trigonal YMoSe3 (P3m1), under biaxial strain of +3.6% in the (0001) plane by DFT-PBE => electronic density of states near the Fermi level (within about 0.2 eV) 0.450 states/eV per atom, spin polarization near the Fermi level -40.89 %, largest local magnetic moment (spin contribution) 1.354 Bohr magnetons
orthorhombic Y2Re4SiGeC2 (Amm2), pressure: 6 GPa by DFT-r2SCAN => electronic density of states near the Fermi level (within about 0.2 eV) 0.457 states/eV per atom
orthorhombic V3B4 (Immm), under biaxial strain of -1.6% in the (001) plane by optB88-vdW => electronic density of states near the Fermi level (within about 0.2 eV) 0.411 states/eV per atom, strain energy 9.337 meV per atom, mean in-plane stress σ∥ (positive = tensile) -11.06 GPa
orthorhombic CoAuSi2 (Pmn21), uniaxial [100] strain of -3.6%, laterally clamped by DFT-PBEsol => electronic density of states near the Fermi level (within about 0.2 eV) 0.359 states/eV per atom
rhombohedral TaV3N4 (R-3m) by DFT (LDA) => electronic density of states near the Fermi level (within about 0.2 eV) 0.701 states/eV per atom
tetragonal SrRuO3 (monostrontium ruthenate) (I4/mcm) by DFT-PBEsol => electronic density of states near the Fermi level (within about 0.2 eV) 0.519 states/eV per atom, spin polarization near the Fermi level -23.43 %, largest local magnetic moment (spin contribution) 1.217 Bohr magnetons [experiment: SrRuO3 (Pnma): ordered moment 1.4 μB (for Ru, neutron powder diffraction)]
HfZr2TaSi4 (Pmmm), at 4.5 GPa by DFT-PBEsol => electronic density of states near the Fermi level (within about 0.2 eV) 0.484 states/eV per atom
tetragonal In2CuO4 (I4/mmm) by revTPSS => electronic density of states near the Fermi level (within about 0.2 eV) 0.104 states/eV per atom
orthorhombic Re3Cr3Pt2 (Amm2) by DFT-PBEsol => electronic density of states near the Fermi level (within about 0.2 eV) 0.931 states/eV per atom
CdI2-type platinum(IV) selenide by DFT-r2SCAN => electronic density of states near the Fermi level (within about 0.2 eV) 0.196 states/eV per atom, mean magnitude of the group velocity on the Fermi surface 4.653 10⁵ m/s
trigonal Ba2ZrVS6 (P-3m1) by DFT-r2SCAN => electronic density of states near the Fermi level (within about 0.2 eV) 0.252 states/eV per atom, largest local magnetic moment (spin contribution) 0.001 Bohr magnetons
rhombohedral ZrMoN2 (R-3m) by DFT-PBE => electronic density of states near the Fermi level (within about 0.2 eV) 0.547 states/eV per atom, mean magnitude of the group velocity on the Fermi surface 4.732 10⁵ m/s